Simulation summary

orthorhombic hafnium titanate (HfTiO4) (space group Pmn21), Cl substituting for O (Cl_O) (site 1 of 4), 1 out of 16
functional: GGA-PBEsol
calculated max. energy gap near EF: 3.001 eV
calculated HOMO-LUMO gap: 0.450 eV
experimental value: HfTiO4 (orthorhombic, Pbcn): optical gap = 3.42 eV (nanostructure, nanocrystalline sputtered film, allowed indirect transition, optical transmission)

tetragonal perovskite lead titanate
functional: HSE06 hybrid DFT
calculated max. energy gap near EF: 3.218 eV
calculated HOMO-LUMO gap: 3.218 eV

wurtzite lithium bromide (space group P63mc)
functional: MS2
calculated max. energy gap near EF: 5.751 eV
calculated HOMO-LUMO gap: 5.751 eV
experimental value: LiBr (Fm-3m): band gap = 7.6 eV

orthorhombic MgCd2Te3 (space group Imm2), Zn substituting for Mg (Zn_Mg), 1 out of 5
functional: GGA-PBEsol
calculated max. energy gap near EF: 1.104 eV
calculated HOMO-LUMO gap: 1.104 eV

orthorhombic Be3ZnO4 (space group Amm2), N substituting for O (N_O) (next to 4 Be), 1 out of 16
functional: PBE0@PBE
remark: doubtful
calculated max. energy gap near EF: 3.414 eV

tetragonal aluminum arsenide (AlAs) (space group I-4m2), (001) biaxial strain, ε∥ = -1%
functional: PBE+D3(BJ)
calculated max. energy gap near EF: 1.357 eV
calculated HOMO-LUMO gap: 1.357 eV
experimental value: unstrained AlAs (zincblende, F-43m): band gap = 2.15 eV (298 K)

rhombohedral PbAl2SnO6 (space group R3)
functional: HSE06@PBE
remark: doubtful
calculated max. energy gap near EF: 2.309 eV

trigonal Ga4TeSe3 (space group P3m1), S substituting for Se (S_Se) (site 2 of 3), 1 out of 12
functional: PBE+D3(BJ)
calculated max. energy gap near EF: 0.554 eV
calculated HOMO-LUMO gap: 0.554 eV

rhombohedral sodium chromium disulfide (NaCrS2) (space group R-3m), Cl substituting for S (Cl_S), doped at 1 in 14, biaxially strained by -3% in the (0001) plane
functional: HSEsol
calculated max. energy gap near EF: 1.738 eV
calculated HOMO-LUMO gap: 0.000 eV
total spin magnetic moment of the cell: 22 μB
maximum site-projected spin moment: 3.270 μB

rhombohedral Al2TeSe (space group R3m)
functional: r2SCAN+D3(BJ)
calculated max. energy gap near EF: 1.286 eV
calculated HOMO-LUMO gap: 1.286 eV

rhombohedral Zn2SeTe (space group R3m), Sb substituting for Zn (Sb_Zn) (next to 1 Se and 3 Te), 1 out of 14
functional: DFT-LDA
remark: doubtful: the moment doesn't fit the electron count, so bands are partly filled on this k-mesh
calculated max. energy gap near EF: 0.483 eV
calculated HOMO-LUMO gap: 0.000 eV
experimental value: undoped ZnSe0.5Te0.5 (alloy, F-43m): band gap = 2.3 eV

Mg4Se3Te (space group P3m1), neutral Se vacancy (site 2 of 3), 32-atom cell
functional: GGA-PBEsol
calculated max. energy gap near EF: 1.318 eV
calculated HOMO-LUMO gap: 1.318 eV

tausonite (strontium titanate), neutral Sr antisite on the Ti site (Sr_Ti), calculated in a cell of 35 atoms
functional: GGA-PBE
calculated max. energy gap near EF: 2.407 eV
calculated HOMO-LUMO gap: 0.000 eV
experimental value: undoped SrTiO3 (Pm-3m): band gap = 3.2 eV (298 K)

B3 beryllium selenide, neutral native Se interstitial (Se_i), calculated in a cell of 54 atoms
functional: DFT-LDA
calculated max. energy gap near EF: 1.730 eV
calculated HOMO-LUMO gap: 1.730 eV
experimental value: undoped BeSe (adamantine, F-43m): band gap = 4.3 eV (300 K)

2H-WSSe
functional: r2SCAN0
calculated max. energy gap near EF: 2.204 eV
calculated HOMO-LUMO gap: 2.204 eV
experimental value: WSSe (P3m1): optical gap = 1.89 eV (film, 1 layer, 4 K, reflectance contrast and photoluminescence)

rhombohedral B6N5P (space group R3), C substituting for N (C_N) (site 2 of 3), 1 out of 20
functional: r2SCAN meta-GGA
calculated max. energy gap near EF: 3.648 eV
calculated HOMO-LUMO gap: 0.000 eV

rhombohedral Ge5SiN8 (space group R-3m)
functional: GGA-PBEsol
calculated max. energy gap near EF: 2.126 eV
calculated HOMO-LUMO gap: 2.126 eV

hydrophilite (calcium chloride), Se substituting for Cl (Se_Cl), 1 out of 16
functional: HSE06@PBE
calculated max. energy gap near EF: 3.614 eV
calculated HOMO-LUMO gap: 2.047 eV
total spin magnetic moment of the cell: 1 μB
maximum site-projected spin moment: 0.366 μB
experimental value: undoped CaCl2 (Pnnm): band gap = 10.5 eV (single crystal, XPS and quantum yield)

monoclinic titanium orthosilicate (TiSiO4) (space group P2), neutral missing O atom (V_O) (site 4 of 6), calculated in a cell of 36 atoms
functional: HSE06 hybrid DFT
calculated max. energy gap near EF: 4.175 eV
calculated HOMO-LUMO gap: 4.175 eV

rhombohedral Ba2LaTaO6 (space group R-3), neutral missing O atom (V_O), calculated in a cell of 40 atoms
functional: PBE0@PBE
calculated max. energy gap near EF: 3.828 eV
calculated HOMO-LUMO gap: 1.919 eV

rhombohedral Pb4SnTe5 (space group R-3m), In substituting for Pb (In_Pb) (site 2 of 2), 8.33% In substitution
functional: DFT-LDA
calculated max. energy gap near EF: 0.262 eV
calculated HOMO-LUMO gap: 0.000 eV
experimental value: Pb0.8Sn0.2Te (alloy, Fm-3m): band gap = 0.21 eV (300 K, p-type, near-surface region, from extrapolation of capacitance curve, electrolyte capacitance-voltage)

orthorhombic cesium triiodide (CsI3) (space group Pnma), Te substituting for I (Te_I) (4-fold site), 4.17% Te substitution
functional: HSEsol
calculated max. energy gap near EF: 1.134 eV
calculated HOMO-LUMO gap: 1.060 eV
total spin magnetic moment of the cell: 1 μB
maximum site-projected spin moment: 0.248 μB
experimental value: undoped CsI3 (Pnma): band gap = 1.79 eV (single crystal)

willemite-II silicon nitride (space group I-43d), O substituting for N (O_N), 12.5% O substitution
functional: LDA (VWN)
calculated max. energy gap near EF: 3.119 eV
calculated HOMO-LUMO gap: 0.000 eV
experimental value: undoped Si3N4 (amorphous): band gap = 5.0 eV (stoichiometric)

2H delafossite copper indium oxide, Cd substituting for In (Cd_In), 1 out of 8
functional: optB86b-vdW+U
calculated max. energy gap near EF: 0.583 eV
calculated HOMO-LUMO gap: 0.000 eV